According to HSE06, AsN₉ in P2₁/c has a calculated smallest direct band-gap energy Eg,dir of 4.56 eV. According to r2SCAN, with a whole hole, Cu₆CrO₈Br in Fm3̄m (remark: may be 1 to 2 eV off in a magnet with no gap) has an O K-edge first-peak energy with a full core hole of 529.92 eV, an O K-edge E0 (first inflection, FCH) of 529.4 eV and a position of the most intense feature in the oxygen K-edge spectrum calculated with a full 1s hole of 529.9 eV. Measurements on Mn3O4 (I41/amd) find a bulk modulus of 137 GPa (hausmannite, powder, isothermal, K' assumed 4, diamond anvil cell XRD). At the r2SCAN+U level, hausmannite (Mn₃O₄) shows a bulk modulus B0 of 142 GPa. At the r2SCAN level, Y₃Co₁₃B₂ in P6/mmm shows a mean atomic volume of 12.8 Å^3/atom. According to a model fitted to full electron-phonon transport (PBEsol, on bands fitted to HSE06's, with spin-orbit coupling), chalcopyrite BeGeP₂ has a peak directionally averaged thermoelectric power factor for holes, predicted by a model fit to full matrix elements of 39 μW/(cm K²). At the r2SCAN level, a (411)-oriented surface of KSr₃Nb₄O₁₂ in Im3̄m shows a surface formation energy of 1.37 J m⁻². At the HSEsol level, InGa₂AlO₆ in C2/c shows a calculated smallest direct band-gap energy Eg,dir of 3.99 eV, a D_calc of 5.82 g/cm3 and an energy above the lowest-energy combination of other phases of 42 meV per atom. At the HSE06 level, KLuO₂ in R3̄m shows an electronic dielectric constant of 3.24, a minimum optical phonon frequency at q = 0 of 101 cm^-1 and a top of the phonon spectrum at Γ with the LO–TO correction applied of 527 cm^-1. According to r2SCAN+rVV10, KSbS2 in P21/c has a minimum optical phonon frequency at q = 0 of 32 cm^-1, a top of the phonon spectrum at Γ with the LO–TO correction applied of 360 cm^-1 and an average frequency ω_avg of the polar lattice vibrations of 72 cm^-1. According to Meep, on r2SCAN+rVV10 with the gap of HSE06, BiInTa₂O₈ in P2/c has a flat-lens zone efficiency η under 633 nm illumination of 41.6 %. According to r2SCAN, a (112)-oriented surface of Mo₂Be in I4/mcm has a work function Φ of 4.33 eV. At the G0W0 with spin-orbit coupling level, BaRh₂Si₉ in C2/c shows a calculated Eg of 0.36 eV. According to r2SCAN+U, ZnAu₂O₄ in I4₁/amd has a G-modulus of 29 GPa and a tensile modulus of 78 GPa. At the Eliashberg theory (on r2SCAN's linear response, with PBEsol's spin-orbit correction) level, LuZrN₂ in R3̄m shows a r2SCAN superconducting coherence length in the clean limit, including any spin-orbit correction of 321 nm, a r2SCAN λ⟨ω²⟩ with spin-orbit correction where applied of 965 meV² and a r2SCAN logarithmically averaged phonon energy ħω_log, with the spin-orbit coupling correction if any of 35.3 meV. According to r2SCAN, a (101̄0)-oriented surface of Ru₃Os in P6₃/mmc has a surface formation energy of 3.24 J m⁻². When CaCO3 (R-3c) is measured, the electronic permittivity is 2.63 (in the basal plane, infrared reflectance). According to r2SCAN, calcite CaCO₃ has an electronic dielectric constant of 2.63, a minimum optical phonon frequency at q = 0 of 98 cm^-1, a top of the phonon spectrum at Γ with the LO–TO correction applied of 1560 cm^-1 and an average frequency ω_avg of the polar lattice vibrations of 134 cm^-1.